Task: estimate the r2SCAN+D3(BJ) result for Bi3SbSe3Te3 in Pm.
Answer: theoretical band-gap energy 0.57 eV

Q: What does PBE+D3(BJ) give for a Br-for-S substitution (site 3 of 3) in ordered SnS1.5Se0.5 in P3m1 (sublattice concentration 1/12)?
A: The lattice parameter a is 3.732 Å, the cell length c is 11.78 Å, the average nearest-neighbor distance at the 3-coordinate dopant site is 2.867 Å and the relative change in mean atomic volume is 2.038 %.

Q: What does DFT-PBE give for a Cu-for-Co substitution in Ta4Co2N in Fd-3m (sublattice concentration 1/8)?
A: The substitution energy E_sub is 0.54 eV.

Task: estimate the DFT-PBEsol result for anatase TiO2(110) in I41/amd (9.3 Å thin film).
Answer: CBM depth below vacuum 4.46 eV
In the lab, TiO2 (anatase, I41/amd) shows an electron affinity of 3.9 eV.

Task: estimate the DFT-PBE result for a neutral O vacancy (3-fold site) in Au2ZnSiO4 in P-3m1 (32-atom cell).
Answer: average outward breathing displacement of the defect's nearest neighbours -0.004 Å and max. displacement of host atoms 0.034 Å

Task: estimate the DFT-r2SCAN result for a neutral Sc vacancy defect (site 2 of 2) in Sc2GaAlN4 in I-4 (calculated in a cell of 32 atoms).
Answer: maximum atom-resolved spin moment 0.170 Bohr magnetons

Task: estimate the HSE06@PBE result for a neutral Te antisite on the Se site (site 2 of 3) in a sheet of InSb3Se3Te3 (calculated in a cell of 20 atoms).
Answer: theoretical largest eigenvalue gap in the neighborhood of the Fermi level 0.805 eV and theoretical occupied-unoccupied gap 0.805 eV

Q: What does SevenNet-0 (machine-learned potential) give for Ti2NbN3 in C2/m?
A: The GH is 97.97 GPa and the Young's modulus (Voigt–Reuss–Hill average) is 261.7 GPa.

Task: estimate the PBEsol+D3(BJ) result for ordered ZnS0.5Se0.5 in P3m1.
Answer: theoretical band-gap energy 1.22 eV

Q: What does MACE-MPA-0 (machine-learned potential) give for Mn2CoNi in P4/mmm (remark: without LO-TO splitting)?
A: The highest phonon wavenumber at q = 0 (without LO–TO splitting) is 264 cm^-1.

Task: estimate the HSE06@PBE result for the (11-20) surface of CdHgS2 in P3m1 (4.2 Å film).
Answer: theoretical band-gap energy 2.73 eV

Q: What does HSE06@PBE give for the (10-10) surface of layered hexagonal AlN in P63/mmc (14.3 Å film)?
A: The ionization potential is 5.40 eV.
Experimentally, AlN (P63mc) has an ionisation energy of 9.5 eV (air-exposed epitaxial film, unchanged after sputter and anneal, synchrotron ARUPS).

Task: estimate the DFT-r2SCAN result for W2HfSnS8 in Pmm2 (remark: doubtful: it includes the strain energy of another functional's geometry).
Answer: enthalpy of formation -0.72 eV per atom

Q: What does PBE0@PBE give for the (101) surface of NaInTe2 in I4/mcm (10.8 Å film)?
A: The theoretical smallest direct gap is 2.474 eV.

Task: estimate the DFT-PBEsol result for Tl substituting for Cd (next to 3 S and 1 Te) in Cd2MgZnS3Te in Pm (1 in 8) (remark: doubtful: the moment doesn't fit the electron count, so bands are partly filled on this k-mesh).
Answer: total magnetic moment per cell 0.884 Bohr magnetons and maximum atom-resolved spin moment 0.136 Bohr magnetons

Q: What does PET-OMat-S (machine-learned potential) give for HfTa2Si6(001) in C222 (19.9 Å thin film)?
A: The γ_surf is 1.89 J/m2.

Q: What does DFT-PBEsol give for WC-type MoC(11-20) (5.8 Å thin film) (remark: doubtful: it includes the strain energy of another functional's geometry)?
A: The γ_surf is 3.79 J/m2.

Task: estimate the DFT-PBEsol result for LaYPt4Si4 in Cmmm.
Answer: lattice parameter a 6.027 Å, b-axis lattice constant 9.832 Å and cell length c 6.019 Å

Q: What does DFT (LDA) give for a Ti-for-Ga substitution (site 3 of 3) in ordered Ga0.5Al0.5As in P3m1 (sublattice concentration 1/9) (remark: doubtful: it includes the strain energy of another functional's geometry)?
A: The substitution energy E_sub is 0.71 eV.

Q: What does DFT-PBEsol give for delta-AuSn in P63/mmc?
A: The lattice parameter a is 4.336 Å, the cell length c is 5.539 Å, the theoretical density is 11.63 g/cc, the average nearest-neighbor distance is 2.815 Å and the minimum interatomic distance is 2.769 Å.
In the lab, it shows a = 4.31, c = 5.5 Å (NiAs type, composition may deviate from nominal) and a density of 11700 kg/m³ (δ).

Task: estimate the DFT-r2SCAN result for delta-TiN.
Answer: density of states within about 0.4 eV of the Fermi energy 0.409 states/eV per atom

Task: estimate the DFT-r2SCAN result for a neutral Cd interstitial in ScCd3 in P63/mmc (calculated in a cell of 24 atoms).
Answer: max. displacement of host atoms 2.081 Å

Q: What does DFT-PBE give for an Ir-for-Ru substitution in RuNiSi4 in Cmmm (+3% biaxial strain in the (110) plane (cubic {100}), 1 in 4 substituted)?
A: The density of states within about 0.4 eV of the Fermi energy is 0.314 states/eV per atom.

Q: What does PET-OMat-S (machine-learned potential) give for B2 ScAg?
A: The V/N is 20.3 A^3/atom.
In experiments on it, the volume is 19.86 Å³/atom (diffraction).

Q: What does DFT-PBE give for Mn3Ir(0001) in P63/mmc (8.1 Å thin film) (remark: doubtful)?
A: The average nearest-neighbor distance is 2.376 Å, the film thickness measured between the outermost atomic centers is 6.060 Å and the minimum interatomic distance is 2.331 Å.

Task: estimate the PET-OMat-S+D3(BJ) (machine-learned potential) result for the (100) surface of PtF4 in Fdd2 (13.9 Å film).
Answer: γ_surf 0.80 J/m2

Q: What does DFT-PBE give for Pd substituting for Ni in Ni in Fm-3m (1 in 27)?
A: The substitution energy E_sub is 0.24 eV.

Task: estimate the DFT (LDA) result for simple cubic Se.
Answer: lattice parameter a 2.765 Å, theoretical density 6.201 g/cc, average nearest-neighbor distance 2.765 Å and average bond length from Se to its 6 closest atoms 2.765 Å
Measurements on Se (phase not stated) find a density of 4.79 g/cm³ (one of several solid forms).

Q: What does DFT-PBE give for SrMg2N2(11-20) in P-3m1 (3.6 Å thin film)?
A: The theoretical band-gap energy is 0.49 eV.

Q: What does EAM (force field) give for TiW6 in Fmmm?
A: The V/N is 16.1 A^3/atom.

Task: estimate the DFT-PBE result for Na3As-type Rb3As(0001) (21.8 Å thin film).
Answer: average nearest-neighbor distance 3.598 Å, film thickness measured between the outermost atomic centers 20.16 Å and minimum interatomic distance 3.565 Å

Q: What does DFT-PBE give for ordered NiGe0.5Si0.5 in Pmn21?
A: The density of states within about 0.2 eV of the Fermi energy is 0.309 states/eV per atom.